DFT-PBEsol run on MgCd₅S₄Se₂ [Pmm2, No. 25] finished: lowest ω_opt(Γ) (< 0 if imaginary) = 31.50 cm-1
DFT (r2SCAN) run on zinc blende gallium antimonide [F4̄3m, No. 216], +0.8% biaxial strain in the (111) plane finished: lowest ω_opt(Γ) (< 0 if imaginary) = 218.8 cm-1, Tr(κL)/3 at 300 K = 34.53 W/(m K), lattice contribution to the thermal conductivity normal to the c axis at 300 K = 33.82 W/(m K), κL,c(300 K) = 35.95 W/(m K), directionally averaged lattice thermal conductivity at 300 K without isotope scattering = 35.38 W/(m K); vs experiment: unstrained GaSb (F-43m): thermal conductivity 40 W/(m K) (300 K); unstrained GaSb (cubic, F-43m): thermal conductivity 0.35 W/(cm K) (298 K), thermal conductivity 0.33 W/(cm K) (300 K)